First-principles data

At the r2SCAN meta-GGA level, Cu$_3$MgAl$_2$O$_6$ (space group #12) (remark: the magnetic order is undecided) shows a site magnetic moment (max.) of 0.28 μ_B, a saturation magnetization of 0.09 T, an abs(P(E$_F$)) of 100 % and a magnetic energy difference ΔE = E$_{other}$ − E$_{FM}$ (lowest-energy other order) of 0.0 meV per magnetic atom.
At the r²SCAN+U level, K$_3$V$_2$O$_6$ (space group #139) shows a site magnetic moment (max.) of 0.62 μ_B, a saturation magnetization of 0.00 T and a magnetic energy difference ΔE = E$_{other}$ − E$_{FM}$ (lowest-energy other order) of -54.9 meV per magnetic atom.
According to r2SCAN meta-GGA, Li2Sc4HfV2N8 (space group Pc) has a site magnetic moment (max.) of 1.30 μ_B, a saturation magnetization of 0.10 T, an abs(P(E$_F$)) of 10 % and a magnetic energy difference ΔE = E$_{other}$ − E$_{FM}$ (lowest-energy other order) of -32 meV per magnetic atom.
According to DFT-LDA, Ni3PdPtCu3 (space group P4mm) (remark: the magnetic order is undecided) has a site magnetic moment (max.) of 0.50 μ_B, a saturation magnetization of 0.00 T, an abs(P(E$_F$)) of 0.00 % and a magnetic energy difference ΔE = E$_{other}$ − E$_{FM}$ (lowest-energy other order) of -1 meV per magnetic atom.
According to r²SCAN+rVV10, KCrTe2 (space group R-3m) (remark: the magnetic order is undecided) has a site magnetic moment (max.) of 3.23 μ_B, a saturation magnetization of 0.30 T and a magnetic energy difference ΔE = E$_{other}$ − E$_{FM}$ (lowest-energy other order) of 0.0 meV per magnetic atom.
According to r²SCAN+U, CoMnO2(BO3) (space group C2) has a site magnetic moment (max.) of 2.55 μ_B, a saturation magnetization of 0.00 T and a magnetic energy difference ΔE = E$_{other}$ − E$_{FM}$ (lowest-energy other order) of -16 meV per magnetic atom.
According to DFT (PBEsol), MnV$_{11}$N$_6$H$_2$ (space group #1) has a site magnetic moment (max.) of 1.13 μ_B, a saturation magnetization of 0.00 T, an abs(P(E$_F$)) of 0.00 % and a magnetic energy difference ΔE = E$_{other}$ − E$_{FM}$ (lowest-energy other order) of -6 meV per magnetic atom.
According to r2SCAN meta-GGA, Mn2CoGeC (space group P4/mmm) has a site magnetic moment (max.) of 2.92 μ_B, a saturation magnetization of 0.00 T and an abs(P(E$_F$)) of 0.00 %.
At the r²SCAN+U+rVV10 level, Fe$_3$(PO$_4$)(OH)$_6$·3H$_2$O (space group #160) (remark: the magnetic order is undecided) shows a site magnetic moment (max.) of 4.03 μ_B, a saturation magnetization of 0.23 T and a magnetic energy difference ΔE = E$_{other}$ − E$_{FM}$ (lowest-energy other order) of -88 meV per magnetic atom.
According to r2SCAN meta-GGA, SrSc$_2$IrO$_6$ (space group #62) has a site magnetic moment (max.) of 0.48 μ_B, a saturation magnetization of 0.00 T and a magnetic energy difference ΔE = E$_{other}$ − E$_{FM}$ (lowest-energy other order) of -2 meV per magnetic atom.
According to r2SCAN meta-GGA, NaOsO$_3$ (space group #62) has a site magnetic moment (max.) of 1.04 μ_B, a saturation magnetization of 0.00 T and a magnetic energy difference ΔE = E$_{other}$ − E$_{FM}$ (lowest-energy other order) of -201 meV per magnetic atom. In experiments on it, the ordered moment is 1 μB (perovskite, for Os).
According to r2SCAN meta-GGA, CoGaAl (space group R3m) has a site magnetic moment (max.) of 0.67 μ_B, a saturation magnetization of 0.14 T, an abs(P(E$_F$)) of 1 % and a magnetic energy difference ΔE = E$_{other}$ − E$_{FM}$ (lowest-energy other order) of 9 meV per magnetic atom.